{"compound": "rock salt indium arsenide", "space_group": "#225", "system": "interstitial S", "method": "DFT-r2SCAN", "remark": "with one As atom pushed out of its site", "relaxation volume Ω_rel of an interstitial sulfur atom [Å^3]": 36.9}
{"compound": "Ba2NiUO6", "space_group": "Fm-3m", "system": "interstitial Ag", "method": "r²SCAN+U", "binding energy of an extra silver atom to the host lattice [eV]": -4.21, "relaxation volume Ω_rel of an interstitial silver atom [Å^3]": 24.5, "net cell magnetic moment change ΔM for one added Ag atom [μ_B]": 1}
{"compound": "La3CuGeSe7", "space_group": "P63", "system": "(0001) surface", "method": "r²SCAN+rVV10", "remark": "may be polar", "surface formation energy [J/m²]": 0.76}
{"compound": "rubidium praseodymium cadmium telluride (RbPrCdTe₃)", "space_group": "#63", "method": "r²SCAN+rVV10", "formation energy per atom [eV/atom]": -1.29}
{"compound": "zirconium tantalum telluride (Zr₂TaTe₆)", "space_group": "#12", "method": "r²SCAN+D4", "volume per atom [Å3/atom]": 30.1}
{"compound": "luzonite Ga3AlAs4", "space_group": "P-43m", "method": "the study of doping limits (r²SCAN, against HSE06's band edges)", "p-type doping limit above the VBM [eV]": -0.59, "E_C − E_F at the n-type doping limit [eV]": -0.223}
{"compound": "Zn₂GeS₄", "space_group": "#121", "method": "HSE06+D3", "formation energy per atom [eV/atom]": -0.72}
{"compound": "lithium strontium nitride (Li₄SrN₂)", "space_group": "#141", "system": "(103) face", "method": "DFT-r2SCAN", "surface formation energy [J/m²]": 0.82}
{"compound": "Ti-V-Mo compound Ti₃VMo", "space_group": "#11", "system": "(102̄) face", "method": "DFT-r2SCAN", "surface formation energy [J/m²]": 2.21}
{"compound": "GeSi₃", "space_group": "#115", "system": "interstitial B", "method": "DFT-r2SCAN", "binding energy of an extra boron atom to the host lattice [eV]": -3.76, "relaxation volume Ω_rel of an interstitial boron atom [Å^3]": 12.8, "net cell magnetic moment change ΔM for one added B atom [μ_B]": 0.67}
{"compound": "C5A3 (pentacalcium trialuminate)", "method": "DFT-r2SCAN", "magnetic moment per atom [μB/atom]": 0.00}
{"compound": "Mn-Pt-Cu compound MnPt₄Cu₃", "space_group": "#166", "method": "DFT-r2SCAN", "mass density [g cm⁻³]": 15.26, "energy above the lowest-energy combination of other phases [meV/atom]": 50, "cohesive energy (E_coh) [eV/atom]": 4.99, "DOS at the Fermi level [per eV per atom]": 0.46}
{"compound": "RaCa7Nb8O24(O2)4", "space_group": "P1", "method": "DFT-r2SCAN", "formation energy per atom [eV/atom]": -2.84}
{"compound": "eulytite (bismuth orthosilicate)", "method": "r²SCAN+rVV10", "calculated energy band gap [eV]": 4.55, "experiment": "optical gap = 4.35 eV (single crystal, transmission cut-off wavelength)"}
{"compound": "Sr₃SbBO₃ (101̄2) surface", "space_group": "#194", "method": "band alignment in G0W0 (on r²SCAN's bands)", "IP (G0W0) [eV]": 3.87, "electron affinity from one-shot GW [eV]": 0.17}
{"compound": "Sc4PtGe3", "space_group": "Pmm2", "system": "(110) surface", "method": "DFT-r2SCAN", "surface formation energy [J/m²]": 1.13}
{"compound": "vanadium selenide (V₅Se₈)", "space_group": "#12", "system": "(201̄) face, slab: large", "method": "RPBE", "energy of chlorine adsorption with the revised Perdew–Burke–Ernzerhof (RPBE) functional [eV]": -2.08}
{"compound": "lithium ruthenate", "space_group": "#12", "method": "DFT-r2SCAN", "shear modulus [GPa]": 81, "Young's modulus [GPa]": 202}
{"compound": "Ti-Zn-Al compound TiZnAl₂", "space_group": "#123", "method": "DFT-r2SCAN", "volume per atom [Å3/atom]": 15.0}
{"compound": "lithium niobium sulfide (Li₉Nb₁₄S₂₈)", "space_group": "#2", "method": "DFT-r2SCAN", "shear modulus [GPa]": 47, "Young's modulus [GPa]": 115}
{"compound": "wurtzite-stannite copper zinc germanium sulfide (120) surface", "space_group": "#31", "method": "DFT-r2SCAN", "surface formation energy [J/m²]": 0.33}
{"compound": "La2N", "space_group": "R-3m", "system": "(10-14) surface", "method": "r²SCAN+rVV10", "surface formation energy [J/m²]": 0.83}
{"compound": "barium calcium titanium oxide (BaCaTi₂O₆)", "space_group": "#225", "method": "DFT-HSE06", "calculated minimum vertical gap between the valence and conduction bands [eV]": 3.30}
{"compound": "scandium selenite", "space_group": "#176", "method": "DFT-HSE06", "calculated energy band gap [eV]": 5.78}